Crystal & Symmetry & Case & Method & Mean atomic volume [Å³ per atom] & lab value \\
\hline
MnGa4 & Im-3m & - & MACE-MPA-0 (machine-learned potential) & 17.9 & - \\
Zr₃Mo₃GaSn & R3 & pressurized to 12 GPa & SevenNet-l3i5 (machine-learned potential) & 17.3 & - \\
Ba2CaHf3O9 & Amm2 & -2.4% uniaxial strain along [100] & PET-OMAD-S (machine-learned potential) & 13.9 & - \\
B2 ruthenium aluminide & Pm3̄m & - & r2SCAN & 13.3 & volume = 13.39 Å³/atom (diffraction) \\